First-principles data

| crystal | symmetry | system | theory | remark | result | expt. |
|---|---|---|---|---|---|---|
| La2AlSi (010) | Pmc21, orthorhombic | film thickness 12.1 Å | HSE06 | - | density of states within about 0.2 eV of the Fermi level 0.823 states/eV per atom | - |
| Ag8Cu (0001) | P-31m, trigonal | film thickness 13.9 Å | HSE03 | doubtful: it includes the strain energy of another functional's geometry | surface energy 0.78 J/m2 | - |
| Pt2Pd7 | P-31m, trigonal | - | MACE-MPA-0 (machine-learned potential) | - | elastic constant C44 44.64 GPa; Poisson's ratio (Hill average) 0.358; longitudinal speed of sound in a polycrystal 4.215 km/s; transverse speed of sound in a polycrystal 1.984 km/s; elastic Debye temperature 266.8 K | - |
| Sr4SnP | P4/mmm, tetragonal | - | PBEsol | - | energy of formation -0.72 eV/atom | - |
| V6IrNi | Pm-3, cubic | Au atom occupying an Ir lattice site (Au(Ir)), 1 out of 4 | PBEsol | - | substitution energy 1.78 eV | - |
| HfTi2AlN | Cmcm | neutral Ti vacancy, 30-atom cell | HSE06 | - | density of states within about 0.4 eV of the Fermi level 0.418 states/eV per atom | - |
| Cs2K2HgAs2 | R-3m, rhombohedral | neutral K-site vacancy (VK), 28-atom cell, μ_i = μ_i(pure element) | r²SCAN | - | defect formation energy 1.77 eV | - |
| SrMg2O3 (100) | Immm, orthorhombic | film thickness 5.0 Å | r2SCAN+D3(BJ)-ATM | - | calculated smallest direct gap 2.083 eV | - |
| stannite Cu2HgGeS4 | I-42m, tetragonal | Te atom occupying a S lattice site (TeS), 1 out of 16 | LDA | doubtful: it includes the strain energy of another functional's geometry | substitution energy 1.37 eV | - |
| HfIrAl5 | P4/mmm, tetragonal | Ti atom occupying a Hf lattice site (TiHf), 1 out of 4 | HSE06 | - | substitution energy 0.23 eV | - |
| BiTeSe4 | P2/m, monoclinic | two-dimensional (2D) nanosheet, 2L | optB86b-vdW | - | calculated band gap 0.00 eV | - |
| fluorite-type CoSi2 | Fm-3m | Rh substituting for Si, 1 in 16 | optB88-vdW | - | density of states within about 0.4 eV of the Fermi level 0.381 states/eV per atom | - |
| ZrTi2Se6 | C2/m | - | r2SCAN+D3(BJ) | - | volume 23.8 Å³/atom | - |
| ordered LiTa2.5Nb0.5O8 | Pc, monoclinic | - | PBEsol+DMFT | - | largest lasting moment of a d shell in the paramagnet 0.040 μB; largest instantaneous moment of a d shell 1.361 μB | - |
| Pb6SnSSe6 | Cm, monoclinic | - | HSE06 | - | calculated widest gap near the Fermi level 0.602 eV; calculated gap between filled and empty levels 0.602 eV | - |
| Cs2PtHgBr6 (100) | I4/mmm, tetragonal | film thickness 3.9 Å | PBEsol | - | surface energy 0.15 J/m2 | - |
| Pb3SnS4 (10-10) | R-3m, rhombohedral | film thickness 6.0 Å | LDA | - | ionization energy 4.62 eV | - |
| PdAu2Cu4Sn5 | P3m1, trigonal | Mn atom occupying a Cu lattice site (MnCu) (site 1 of 4), 1 out of 12 | r²SCAN | - | lattice constant a 4.171 Å; lattice constant c 15.51 Å; mean distance from the doped site to its 8 nearest neighbours 2.721 Å; change in volume per atom 0.700 % | - |
| ScNi5Ga7 | C2, monoclinic | - | OFR2 | doubtful: the average over energy may be far from the value at the Fermi level itself, and can even change the other way | density of states within about 0.4 eV of the Fermi level 0.505 states/eV per atom | - |
| LaRhAgGa2 (100) | P4/nmm, tetragonal | film thickness 4.3 Å | PET-OMAD-S (machine-learned potential) | - | surface energy 1.02 J/m2 | - |
| Hf3CrAl3Ge2 | P31m, trigonal | neutral Al-site vacancy (VAl), 27-atom cell, μ_i = μ_i(pure element) | SCAN+rVV10 | doubtful: it includes the strain energy of another functional's geometry | defect formation energy 1.69 eV | - |
| rhombohedral LaAlO3 | - | Ta atom occupying a La lattice site (TaLa), 1 out of 8 | PBE0 | - | calculated widest gap near the Fermi level 3.782 eV; calculated gap between filled and empty levels 2.154 eV; net spin moment of the cell 2 μB; largest spin moment on one atom 1.398 μB | undoped LaAlO3 (R-3c): band gap 5.6 eV (single crystal, optical measurement) |
| Mn3Fe4 | R3m | (11-20) surface, 6.1 Å film | MEAM (force field) | not the ground state | surface energy 1.97 J/m2 | - |
| Ta4Mo | - | slab cut parallel to the (100) plane, ~11 Å thick ({210} of the parent cubic lattice), outermost Ta replaced by Ni | HISS | - | calculated band gap 0.00 eV | - |